Simulation summary

Q: What does DFT (r2SCAN) give for orthorhombic Ga4PAs3 [No. 25]?
A: The average volume per atom is 22.1 A^3/atom.

Task: estimate the DFT-PBE result for cubic YInCs2Br6 [No. 225].
Answer: average volume per atom 41.1 A^3/atom

Task: estimate the DFT-PBEsol result for tetragonal Na5FBr4 [No. 139].
Answer: formation energy from the elements -1.76 eV atom⁻¹

Experiment gives ZrGeO4 (I41/a) a volume of 10.41 Å³/atom (diffraction).
Q: What does r²SCAN+D3(BJ)-ATM give for monoclinic ZrGeO4 (zirconium orthogermanate) [No. 13]?
A: The average volume per atom is 12.2 A^3/atom.

Q: What does DFT-PBE give for trigonal ZnPb2S2Se [No. 156]?
A: The formation energy from the elements is -0.50 eV atom⁻¹.

Q: What does DFT-PBE give for tetragonal ScTaO4 (scandium orthotantalate) [No. 119]?
A: The formation energy from the elements is -3.20 eV atom⁻¹.

As measured, Be (P63/mmc) has a = 2.285, c = 3.585 Å (hexagonal) and a density of 1.85 g/cm³ (α).
Task: estimate the DFT-PBEsol result for hexagonal Be (beryllium) [No. 194].
Answer: a-axis lattice constant 2.259 Å, lattice parameter c 3.547 Å, density 1.910 g/cm^3, mean nearest-neighbour (NN) spacing 2.201 Å, d_min(Be–first shell) 2.201 Å and largest Be–ligand distance in the first coordination shell 2.259 Å

Task: estimate the DFT (LDA) result for rhombohedral Sn2CdAs2 [No. 166].
Answer: formation energy from the elements -0.07 eV atom⁻¹

Task: estimate the MACE-MPA-0+D3(BJ) (machine-learned potential) result for trigonal GaAlN2 [No. 156].
Answer: Hill shear modulus 106.8 GPa, modulus of elasticity (Hill average) 267.1 GPa, elastic modulus C11 335.8 GPa, elastic modulus C12 125.1 GPa, elastic modulus C13 78.49 GPa and elastic modulus C33 370.9 GPa

Task: estimate the DFT-PBE result for monoclinic AlMn2Sb [No. 4] (-1% uniaxial deformation along [001]).
Answer: average volume per atom 15.2 A^3/atom

Q: What does PBE+SOC give for cubic InCu3 [No. 221]?
A: The N(E) within ~0.2 eV of E_F is 0.294 states/eV per atom and the mean Fermi velocity ⟨v_F⟩ is 11.41 10⁵ m/s.

Q: What does DFT (r2SCAN) give for Mg4S3Te [Pm] (+2.25% uniaxial strain along [010])?
A: The a-axis lattice constant is 9.636 Å, the lattice constant b is 4.268 Å, the lattice parameter c is 9.816 Å, the density is 2.646 g/cm^3, the mean nearest-neighbour (NN) spacing is 2.497 Å and the d_min(S–first shell) is 2.439 Å.

Q: What does PW91 give for SrHfCu2Sb4 [P4mm] (at 2 GPa)?
A: The average volume per atom is 22.9 A^3/atom.

Q: What does PET-OMAD-S (machine-learned potential) give for monoclinic MoZrO4 [No. 4]?
A: The K_0 is 196 GPa.

Task: estimate the DFT-PBE result for orthorhombic Pt3CoSi8 [No. 65] (+1.5% uniaxial deformation along [001]) (remark: doubtful).
Answer: strain energy E_s 1.297 meV atom⁻¹

Q: What does DFT (LDA) give for Mg3S2Te [P3m1]?
A: The average volume per atom is 25.0 A^3/atom.

When PbTe (Fm-3m) is measured, the smallest direct gap is 0.32 eV (rocksalt, 300 K).
Q: What does HSE03 give for rock-salt lead monotelluride?
A: The calculated smallest direct gap is 0.950 eV.

Q: What does DFT-PBE give for hexagonal WP (tungsten monophosphide) [No. 187]?
A: The N(E) within ~0.2 eV of E_F is 0.400 states/eV per atom and the mean Fermi velocity ⟨v_F⟩ is 6.599 10⁵ m/s.

Q: What does DFT (LDA) give for monoclinic Ti3HfSi2Ge2 [No. 6] (under 3 GPa pressure)?
A: The average volume per atom is 15.1 A^3/atom.

Q: What does RPBE give for hexagonal Ir5B4 [No. 194]?
A: The N(E) within ~0.4 eV of E_F is 0.393 states/eV per atom.

Q: What does GFN1-xTB (tight binding) give for monoclinic Sn2Ge3Si3 [No. 8] (-2% uniaxial deformation along [100])?
A: The average volume per atom is 24.8 A^3/atom.

Q: What does PET-OMat-S (machine-learned potential) give for orthorhombic Ti2HfBaO7 [No. 74]?
A: The average volume per atom is 12.7 A^3/atom.

Task: estimate the DFT-PBE result for β-trisilicon tetranitride ((0001) biaxial strain, ε = +1%) (remark: doubtful).
Answer: strain energy E_s 3.433 meV atom⁻¹

As measured, SnO2 (P42/mnm) has a volume of 11.92 Å³/atom (diffraction).
Q: What does DFT-PBEsol give for rutile SnO2 [P42/mnm]?
A: The average volume per atom is 12.2 A^3/atom.

Q: What does DFT (LDA) give for trigonal Ge2SbGaTe5 [No. 156]?
A: The N(E) within ~0.2 eV of E_F is 0.301 states/eV per atom.

Q: What does MACE-MPA-0 (machine-learned potential) give for La3NaAu2O6 [C2/m]?
A: The K_0 is 78 GPa.

Q: What does DFT-PBEsol give for trigonal BiInS2 [No. 156]?
A: The density is 4.505 g/cm^3, the mean nearest-neighbour (NN) spacing is 2.665 Å, the a-axis lattice constant is 4.594 Å, the lattice parameter c is 7.823 Å and the mean distance between the indium site and the 3 closest atoms is 2.890 Å.

Task: estimate the revTPSS result for orthorhombic PbCsClI2 [No. 47].
Answer: calculated smallest direct gap 2.571 eV

Task: estimate the DFT-PBEsol result for monoclinic GeSi5N8 [No. 6].
Answer: m_e* 0.50 m_0

When Te (P3221) at ambient pressure is measured, the volume is 33.77 Å³/atom (diffraction).
Q: What does PBE+D3(BJ) give for t-tellurium (under 1 GPa pressure)?
A: The average volume per atom is 31.2 A^3/atom.

Measurements on unstrained LiC (Immm) find a volume of 11.99 Å³/atom (diffraction).
Task: estimate the PET-OMAD-S (machine-learned potential) result for orthorhombic LiC [No. 71] ((100) biaxial strain, ε = -1.5%).
Answer: average volume per atom 11.1 A^3/atom

Q: What does PET-MAD-S 1.6 (machine-learned potential) give for hexagonal HgLiC12 [No. 191]?
A: The average volume per atom is 12.3 A^3/atom.